SnGe5 [C2/m], -0.5% biaxial strain in the (001) plane by GFN1-xTB (tight binding) -> volume 25 Å3/atom
cubic SrCl<sub>2</sub>, started as Pbcn by GGA-PBEsol -> volume 27 Å3/atom [expt.: volume 28.23 Å³/atom (diffraction)]
PtPdSi [F-43m], +3% uniaxial strain along [001] by GGA-PBE -> volume 16 Å3/atom
NaTi<sub>2</sub>Ni<sub>6</sub>O<sub>13</sub> [R-3] by PBE+U -> maximum site-projected spin moment 1.510 Bohr magnetons
YSc<sub>2</sub>N<sub>3</sub> [P2<sub>1</sub>/m] by r²SCAN -> hole effective mass (harmonic mean over directions) 0.360 m0, total-energy difference E − E(ordered P2/m) -17.25 meV per atom
Co<sub>3</sub>NiSi<sub>8</sub> [Pm-3m], +2% uniaxial strain along [110] by SCAN -> density of states within about 0.4 eV of the Fermi energy 0.280 states/eV per atom
VReS₄ [P-3m1, no. 164], biaxial ε∥ = +1%, (0001) plane by optB88-vdW -> magnetization M 0.1 μB per atom
TaCoCu [Cmcm] by EAM (force field) -> lowest optical-branch frequency at the BZ center (negative for an imaginary mode) 56.23 1/cm
Al<sub>8</sub>As<sub>7</sub>Sb [Pmm2] by HSE06@PBE -> calculated energy band gap 1.7 eV
Ag<sub>2</sub>PbGeO<sub>4</sub> [P-3m1] by r²SCAN -> volume 15 Å3/atom
NbS<sub>2</sub> [P-3m1] by vdW-DF-C09 -> volume 18 Å3/atom
LaSO [Cmce], +0.75% uniaxial strain along [100] by GGA-PBE (remark: doubtful) -> hole effective mass (harmonic mean over directions) 0.876 m0
BaNi<sub>2</sub>P<sub>2</sub>O<sub>8</sub> [R-3] by TPSS -> magnetization M 0.0 μB per atom
Ga<sub>3</sub>AlP<sub>4</sub> [Amm2], +1% biaxial strain in the (001) plane by PBEsol+D3 (remark: doubtful) -> average electron effective mass 0.22 m0
SrRu<sub>2</sub>HfO<sub>6</sub> [R32], on the lattice of SrAl2HfO6 by GGA-PBEsol -> magnetization M 0.1 μB per atom
MgMn [Pm-3m] by MACE-MPA-0 (machine-learned potential) (remark: not the ground state) -> volume 17 Å3/atom